DFT results

- rhombohedral Bi: vdW-DF2 volume 42.2 Å³/atom; vs experimental value: volume 35.07 Å³/atom (78 K, diffraction)
- HfAu<sub>3</sub> [Pmmn]: RPBE energy of formation -0.46 eV/atom
- Sr2ZnSn2OS6 [P-421m]: r2SCAN0 calculated band gap 4.24 eV; vs experimental value: band gap 3.52 eV
- GaN: B3LYP volume 11.7 Å³/atom; vs experimental value: volume 11.52 Å³/atom (diffraction)